Computed values

Y2ScInN4 [R3m], -4.5% (0001) biaxial strain; PBEsol (remark: doubtful); static dielectric constant 54.6
HfZr3S2Se6 [Pm]; PBE (remark: doubtful: it includes the strain energy of another functional's geometry); formation energy -1.40 eV per atom
epsilon-Ag2V4O11 [C2/m], uniaxially strained by +3% along [001]; MACE-MPA-0 (machine-learned potential); volume 13.0 Å³ per atom [experiment: unstrained Ag2V4O11 (C2/m): volume 12.13 Å³/atom (diffraction)]
ScPb2BiO6 [Imm2]; PBE; density 8.419 g/cm³; mean distance to the nearest neighbour 2.126 Å; lattice constant a 5.932 Å; lattice constant b 8.355 Å; lattice constant c 6.084 Å; mean distance from the Bi site to its 6 nearest neighbours 2.121 Å
MgZn2O3 [Imm2], uniaxially strained by +2% along [010]; PBE; lattice constant a 3.289 Å; lattice constant b 9.995 Å; lattice constant c 4.517 Å; density 4.542 g/cm³; mean distance to the nearest neighbour 1.995 Å; shortest distance from Mg to its first shell of neighbours 1.982 Å
Na2PtO2 [Immm], +1.2% (001) biaxial strain; PET-OMAD-S (machine-learned potential); volume 13.8 Å³ per atom [experiment: unstrained Na2PtO2 (Immm): volume 13.71 Å³/atom (diffraction)]
ZrGeSi2O8 [P3m1]; PBE; mean electron effective mass 0.68 electron masses
Co4ZnGe3 [R3]; MACE-MPA-0 (machine-learned potential); volume 12.4 Å³ per atom
Zr3Te4 [R-3m]; PBE; density of states within about 0.2 eV of the Fermi level 0.742 states/eV per atom
orthorhombic perovskite KNbO3; PW91; computed band gap 1.98 eV
TiMoP [Pmn21], +1.2% (001) biaxial strain; optB86b-vdW; density of states within about 0.4 eV of the Fermi level 0.588 states/eV per atom
V3Nb2C5 [I4/mmm]; PET-MAD-S 1.6 (machine-learned potential); volume 10.1 Å³ per atom
ZrN [P63/mmc]; PBE; density 6.925 g/cm³; mean distance to the nearest neighbour 2.332 Å; lattice constant a 3.201 Å; lattice constant c 5.686 Å; mean distance from the N site to its 6 nearest neighbours 2.332 Å [experiment: ZrN (phase not stated): density 7.09 g/cm³ (cubic)]
BaCaHf2O6 [P4/mmm]; r²SCAN (remark: without LO-TO splitting); highest zone-center phonon frequency 816 cm⁻¹
orthorhombic PtSi, -2% (001) biaxial strain; PET-OMAD-S (machine-learned potential); energy relative to the unstrained cell 10.17 meV/atom; mean in-plane stress, positive in tension -5.413 GPa
TiS2 [P-3m1], (0001) in-plane biaxial strain of +1.5%, no out-of-plane cell relaxation; r²SCAN (remark: doubtful); density of states within about 0.2 eV of the Fermi level 0.067 states/eV per atom
ordered Sc0.875In0.125N [C2/m], -1% (010) biaxial strain; PBEsol; mean electron effective mass 0.25 electron masses
face-centered cubic Au; LAK; volume 19.3 Å³ per atom [experiment: volume 16.88 Å³/atom (293 K, diffraction)]
AuAg [R-3m]; PBE; lattice constant a 2.953 Å; lattice constant c 14.28 Å; density 14.08 g/cm³; mean distance to the nearest neighbour 2.928 Å; shortest distance from Au to another atom 2.928 Å
Sn2PbSi5 [P-42m]; SevenNet-0 (machine-learned potential); lowest optical phonon at the zone centre (negative if imaginary) 55.47 cm⁻¹
body-centered cubic V, +0.5% (110) biaxial strain; EAM (force field); energy relative to the unstrained cell 0.437 meV/atom; mean in-plane stress, positive in tension 0.992 GPa
TaVS5 [I4mm], at 1.5 GPa; PBEsol; density of states within about 0.2 eV of the Fermi level 0.558 states/eV per atom
InPb4Te5 [I4/mmm], -3% uniaxial deformation along [100], cell otherwise fixed; MACE-MPA-0 (machine-learned potential); energy relative to the unstrained cell 6.299 meV/atom; uniaxial stress, positive in tension -1.996 GPa
beta-Mg2Si; WC; volume 21.1 Å³ per atom [experiment: volume 21.22 Å³/atom (diffraction)]